DFT results

Task: estimate the r2SCAN result for KPtGa$_6$ (P4/nbm).
Answer: bulk elastic modulus 23 GPa

Task: estimate the r2SCAN+U result for CuVO$_2$ (C2/m) (remark: the magnetic order is undecided).
Answer: magnetic moment 0.00 μB per atom

Q: What does HSE06+D3 give for GaSn$_3$I$_5$BrCl$_3$ (P$\bar{3}$)?
A: The magnetic moment is 0.00 μB per atom.

Q: What does r2SCAN+rVV10 give for GaVI$_2$Br (Pnma)?
A: The D$_{calc}$ is 4.96 g cm⁻³, the ΔE vs. competing phases is 60 meV atom⁻¹ and the E$_{coh}$ per atom is 3.18 eV atom⁻¹.

Q: What does r2SCAN give for In17RuMo2SbO36 (P1)?
A: The volume per atom is 12.2 Å³/atom.

Task: estimate the r2SCAN result for pyrochlore Cd$_2$Ta$_2$O$_7$.
Answer: D$_{calc}$ 8.27 g cm⁻³, ΔE vs. competing phases -27 meV atom⁻¹ and E$_{coh}$ per atom 5.92 eV atom⁻¹

Q: What does r2SCAN+rVV10 give for the (010) surface of CuAsSe$_2$ (Cmc2$_1$)?
A: The work function φ is 4.46 eV.

Q: What does r2SCAN give for CoNiBeSi (P4/nmm)?
A: The bulk elastic modulus is 222 GPa.

Q: What does r2SCAN give for Y$_5$Se$_6$S$_2$ (P4$_3$32)?
A: The bulk elastic modulus is 37 GPa.

Q: What does r2SCAN+rVV10 give for HfSiO$_4$ (I4$_1$/amd)?
A: The modulus of rigidity (G) is 116 GPa and the tensile modulus is 299 GPa.
When HfSiO4 (I41/amd) is measured, the Young's modulus is 297 GPa (powder, nanoindentation).

Q: What does PET-MAD corrected by r2SCAN, by classical dynamics give for norsethite BaMg(CO$_3$)$_2$ (R$\bar{3}$m) (temperature: 1620)?
A: The average linear CTE (300–1620 K, MD with a DFT-corrected MLIP) is 20.3 ppm/K.

Task: estimate the r2SCAN+U result for ZnPtV$_2$O$_8$ (C2/m).
Answer: magnetic moment 0.00 μB per atom

Q: What does r2SCAN give for LuSc$_2$Ge$_3$ (Cmcm)?
A: The bulk elastic modulus is 95 GPa.

Task: estimate the r2SCAN result for Ti$_2$O$_3$F$_2$ (Cmmm).
Answer: volume per atom 12.7 Å³/atom

Task: estimate the PBEsol result for the (111) surface of Nb$_2$CoOsSn$_2$ (I$\bar{4}$2d) (treated as non-magnetic).
Answer: surface energy per unit area 2.00 J m-2

Task: estimate the r2SCAN+rVV10 result for In$_2$SiSe$_4$ (I222).
Answer: volume per atom 28.8 Å³/atom

Q: What does HSE06 give for InAsP6 (R3m)?
A: The theoretical band-gap energy is 0.00 eV.

Task: estimate the r2SCAN result for Pb$_2$SnO$_4$ (P4$_2$/mbc).
Answer: magnetic moment 0.00 μB per atom

Task: estimate the r2SCAN+U result for Ho$_2$Mn$_2$O$_7$ (P2$_1$) (remark: 4f moments left out; the magnetic order is undecided).
Answer: highest magnetic moment on any atom 2.57 μB, saturation magnetization 0.58 T and lowest energy among non-FM spin configurations, referenced to FM 0.0 meV per magnetic atom
Experiment gives Ho2Mn2O7 (Fd-3m) a saturation moment per atom of 1.127 μB (powder, SQUID saturation magnetisation at 5 K).

Q: What does r2SCAN+D4 give for the (0001) surface of GaMoTe3 (P3)?
A: The surface energy per unit area is 0.11 J m-2.

Q: What does r2SCAN give for TaV3Ru6 (P21/m)?
A: The average vacancy-set energy is 1.89 eV.

Q: What does r2SCAN give for interstitial He in Sc2Ti2O7 (C2/m)?
A: The single-atom helium binding energy in the host is -0.61 eV, the ΔV on adding one He atom is 2.4 Å^3 and the net cell magnetic moment change ΔM for one added He atom is 0.00 μB.

Q: What does r2SCAN give for rutile (TiO$_2$)?
A: The bulk elastic modulus is 235 GPa.
When it is measured, the bulk modulus is 217.1 GPa (rutile).

Q: What does the study of adsorption in the RPA (on RPBE's orbitals and structures) give for the (131) surface of ZrGe$_2$ (Cmcm)?
A: The E$_{top}$ − E$_{other}$ for CO (RPA, most favorable other site) is -0.20 eV.

Task: estimate the r2SCAN result for Li$_3$Ti$_3$Ta$_5$Ir$_8$Si$_8$ (Pmm2).
Answer: D$_{calc}$ 11.26 g cm⁻³, ΔE vs. competing phases 27 meV atom⁻¹ and E$_{coh}$ per atom 6.53 eV atom⁻¹

Q: What does r2SCAN+rVV10 give for the (001) surface of Ba$_3$CaAs$_2$F$_2$ (P$\bar{1}$) (remark: about 0.9 eV more on a face of like energy)?
A: The E$_{vac}$ − E$_{VBM}$ (semilocal DFT) is 2.16 eV and the semilocal EA is 0.31 eV.

Task: estimate the r2SCAN+rVV10 result for AgHgZnGaSe4 (I-4).
Answer: bulk elastic modulus 61 GPa

Q: What does r2SCAN give for Cu$_6$Zn$_7$Al$_4$Se$_{16}$ (I$\bar{4}$3m)?
A: The D$_{calc}$ is 5.16 g cm⁻³, the ΔE vs. competing phases is 55 meV atom⁻¹ and the E$_{coh}$ per atom is 3.37 eV atom⁻¹.

Task: estimate the the study of adsorption in HSE06+D4 (starting from r2SCAN's structures) result for the (100) surface of Sc$_2$Ga$_4$O$_9$ (C2/m).
Answer: E$_{ads}$ of H$_2$O (HSE06+D4) -0.72 eV

Q: What does r2SCAN+rVV10 give for the (001) surface of Ca$_2$CdSnTe$_4$ (P4/mmm)?
A: The surface energy per unit area is 0.40 J m-2.

Task: estimate the r2SCAN+rVV10 result for CsYO$_2$ (R$\bar{3}$m).
Answer: modulus of rigidity (G) 49 GPa and tensile modulus 125 GPa

Q: What does r2SCAN give for Ge7Nb3N12 (P63/mcm)?
A: The bulk elastic modulus is 128 GPa.